* Ba1 O6 Te1 Zr1 (space group P-31c): r2SCAN volume per atom 16.2 Å^3/atom
* Li-Y-In compound Li<sub>3</sub>YIn<sub>4</sub> (space group R-3m): r2SCAN volume per atom 21.4 Å^3/atom
* SrNi2Si (space group P63/mmc): r2SCAN+rVV10 volume per atom 18.1 Å^3/atom
* ordered Mg<sub>0.2</sub>Zn<sub>0.8</sub>S (space group P3m1): r2SCAN volume per atom 20.2 Å^3/atom
* YAlTeO6 (space group P-31c): r2SCAN volume per atom 11.9 Å^3/atom
* Zn2SnGeN4 (space group I-4): r2SCAN volume per atom 12.4 Å^3/atom
* Ag<sub>2</sub>S (silver sulfide) (space group Cmcm): r2SCAN volume per atom 20.4 Å^3/atom [measured: Ag2S (P21/c): volume 17.97 Å³/atom (diffraction)]
* CsAlO<sub>2</sub> (cesium aluminum oxide) (space group Fd-3m): r2SCAN volume per atom 16.8 Å^3/atom [measured: volume 16.60 Å³/atom (diffraction)]
* AsIO5 (space group C2/c): HSE06 volume per atom 11.8 Å^3/atom
* orthorhombic YAlO<sub>3</sub>: r2SCAN volume per atom 10.2 Å^3/atom [measured: YAlO3 (P63/mmc): volume 12.34 Å³/atom (diffraction)]
* Gd<sub>2</sub>W<sub>4</sub>O<sub>15</sub> (gadolinium tungsten oxide) (space group P-1): r2SCAN+U+rVV10 volume per atom 14.3 Å^3/atom
* MgTeO4 (space group P21/c): r2SCAN volume per atom 11.2 Å^3/atom